First-principles data

Compound  Symmetry  Case  Functional  Result  experimental value
Ag5Zn2Ga4  P-1  -  r2SCAN  lattice parameter a 3.086 Å; cell parameter along the b axis 6.513 Å; lattice parameter c 9.372 Å  -
B2 ScPd  -  Ag-on-Pd substitution (Ag_Pd), 12.5% Ag  r2SCAN  lattice parameter a 3.310 Å; atomic volume change ΔΩ/Ω_0 1.612 %  -
Mg2HfCu9  R-3m  Co-on-Cu substitution (Co_Cu) (site 1 of 3), 1 in 36  PBEsol  lattice parameter a 4.843 Å; lattice parameter c 23.85 Å; average of the 6 shortest interatomic distances from the doping site 2.408 Å; atomic volume change ΔΩ/Ω_0 -0.317 %  -
Ti5Sn3  P6_3/mcm  -  PBEsol  lattice parameter a 7.978 Å; lattice parameter c 5.376 Å  a = 8.049, c = 5.454 Å (diffraction)
ScNbO4  Pnc2  Mo substituting for Nb, 1 in 4  r2SCAN  lattice parameter a 5.084 Å; cell parameter along the b axis 4.808 Å; lattice parameter c 5.704 Å; average of the 4 shortest interatomic distances from the doping site 1.894 Å; atomic volume change ΔΩ/Ω_0 -0.512 %  -
antiperovskite Ba3SnO  Pm-3m  La substituting for Ba, 16.7% La  r2SCAN  lattice parameter a 5.400 Å; average of the 2 shortest interatomic distances from the doping site 2.410 Å; atomic volume change ΔΩ/Ω_0 -3.695 %  -
Cr3PdN  R-3m  Ni-on-Pd substitution (Ni_Pd), 1 in 7  PBEsol  lattice parameter a 5.344 Å; lattice parameter c 6.538 Å; average of the 12 shortest interatomic distances from the doping site 2.586 Å  -
Pt5S4Se6  P-3m1  -  r2SCAN+D3(BJ)  lattice parameter a 3.651 Å; lattice parameter c 26.15 Å  -
RaCd2P2  P-3m1  -  HSE06  lattice parameter a 4.451 Å; lattice parameter c 7.781 Å; mass density 6.378 g/cm³; average nearest-neighbor distance 2.814 Å; minimum atomic pair distance r_min 2.683 Å  -
indium antimonide (InSb)  P3m1  -  r2SCAN  lattice parameter a 4.623 Å; lattice parameter c 7.608 Å  -
lithium iron silicate (Li2FeSiO4)  Pmn2_1  Cu-on-Fe substitution (Cu_Fe), 1 in 4  r2SCAN  lattice parameter a 6.221 Å; cell parameter along the b axis 5.310 Å; lattice parameter c 4.922 Å; average of the 4 shortest interatomic distances from the doping site 2.072 Å; atomic volume change ΔΩ/Ω_0 -0.403 %  -
Ba2TiRuO6  Cmmm  -  r2SCAN  lattice parameter a 7.993 Å; cell parameter along the b axis 7.994 Å; lattice parameter c 4.002 Å  -
Ba5V5O14  P-3m1  -  r2SCAN  lattice parameter a 5.771 Å; lattice parameter c 12.04 Å  a = 5.78, c = 11.897 Å (powder, Guinier XRD)
CrTi2NbN4  P2/m  -  r2SCAN  lattice parameter a 5.205 Å; cell parameter along the b axis 3.018 Å; lattice parameter c 5.255 Å; mass density 6.327 g/cm³; average nearest-neighbor distance 2.116 Å; mean bond length at the Nb site for 6-fold coordination 2.172 Å  -
La4SnPTe2  P2/m  -  r2SCAN  lattice parameter a 7.836 Å; cell parameter along the b axis 4.522 Å; lattice parameter c 7.947 Å  -
Hf3Ta2S2Se8  Cm  -  r2SCAN+D3(BJ)  lattice parameter a 22.39 Å; cell parameter along the b axis 3.608 Å; lattice parameter c 8.863 Å; mass density 7.556 g/cm³; average nearest-neighbor distance 2.578 Å; interaxial angle β in the conventional cell 102.0 degrees  -
ScHfRhZn  P4mm  -  r2SCAN  lattice parameter a 3.262 Å; lattice parameter c 6.606 Å; mass density 9.257 g/cm³; average nearest-neighbor distance 2.812 Å; minimum atomic pair distance r_min 2.766 Å  -
Ti3Pt  Pm-3n  Au substituting for Pt, 1 in 8  r2SCAN  lattice parameter a 5.030 Å; average of the 12 shortest interatomic distances from the doping site 2.840 Å; atomic volume change ΔΩ/Ω_0 0.478 %  -
Ti3MoCo2  -  (101) thin film, about 9 Å thick ({310} on the underlying cubic axes)  PBEsol  lattice parameter a 3.022 Å; cell parameter along the b axis 9.397 Å; average nearest-neighbor distance 2.460 Å; thickness between the outermost atoms 7.295 Å  -
Zr6AlC4  P2_1/m  -  r2SCAN  lattice parameter a 3.390 Å; cell parameter along the b axis 17.74 Å; lattice parameter c 5.881 Å  -
tetragonal red lead  -  Cd-on-Pb substitution (Cd_Pb) (6-fold site), 1 in 12  r2SCAN  lattice parameter a 8.771 Å; lattice parameter c 6.714 Å; average of the 6 shortest interatomic distances from the doping site 2.300 Å; atomic volume change ΔΩ/Ω_0 -1.740 %  -
Pt4SSe4Te3  P1  P-on-Se substitution (P_Se) (site 4 of 4), 1 in 8  rVV10  lattice parameter a 3.909 Å; cell parameter along the b axis 6.737 Å; lattice parameter c 11.29 Å; average of the 3 shortest interatomic distances from the doping site 2.437 Å; atomic volume change ΔΩ/Ω_0 -1.218 %  -
Ni6ZnSn  P-6m2  Ag substituting for Ni (site 2 of 2), 1 in 18  r2SCAN  lattice parameter a 5.180 Å; lattice parameter c 4.151 Å; average of the 12 shortest interatomic distances from the doping site 2.631 Å; atomic volume change ΔΩ/Ω_0 2.493 %  -
Ba2LaAg6  -  (10-10) thin film, about 7 Å thick ({11-20} on the underlying hexagonal axes)  PBEsol  lattice parameter a 3.962 Å; cell parameter along the b axis 8.315 Å; average nearest-neighbor distance 2.892 Å; thickness between the outermost atoms 4.625 Å  -
Mo2ReS5Te  Cm  -  r2SCAN+D3(BJ)  lattice parameter a 17.02 Å; cell parameter along the b axis 3.206 Å; lattice parameter c 6.590 Å  -
PtCu3Al4  Im-3m  -  r2SCAN  lattice parameter a 5.971 Å; mass density 7.701 g/cm³; average nearest-neighbor distance 2.586 Å; mean bond length at the Cu site for 8-fold coordination 2.586 Å  -
Ca2Pt3PdZn4  C222  Ag-on-Zn substitution (Ag_Zn) (site 2 of 3), 1 in 12  r2SCAN  lattice parameter a 5.869 Å; cell parameter along the b axis 5.869 Å; lattice parameter c 10.76 Å; average of the 4 shortest interatomic distances from the doping site 2.685 Å; atomic volume change ΔΩ/Ω_0 0.694 %  -
Co2Pt5Ni3  C2/m  -  PBEsol  lattice parameter a 8.145 Å; cell parameter along the b axis 3.781 Å; lattice parameter c 8.371 Å; mass density 16.36 g/cm³; average nearest-neighbor distance 2.604 Å; interaxial angle β in the conventional cell 92.21 degrees  -
Sr3Cu2O5  Immm  -  r2SCAN  lattice parameter a 3.485 Å; cell parameter along the b axis 3.925 Å; lattice parameter c 20.39 Å  -
MgSc3Ru2  P4/mmm  Pt substituting for Ru, 1 in 8  r2SCAN  lattice parameter a 3.237 Å; lattice parameter c 10.86 Å; average of the 8 shortest interatomic distances from the doping site 2.804 Å; atomic volume change ΔΩ/Ω_0 0.419 %  -
Ba2SrSn2Sb4  C2/m  Ge-on-Sb substitution (Ge_Sb) (7-fold site), 1 in 16  r2SCAN  lattice parameter a 16.83 Å; cell parameter along the b axis 5.232 Å; lattice parameter c 7.678 Å; average of the 7 shortest interatomic distances from the doping site 3.219 Å; atomic volume change ΔΩ/Ω_0 -1.245 %  -
Zr4SnPN2  P-6m2  -  r2SCAN  lattice parameter a 3.374 Å; lattice parameter c 13.23 Å; mass density 6.910 g/cm³; average nearest-neighbor distance 2.438 Å; minimum atomic pair distance r_min 2.292 Å  -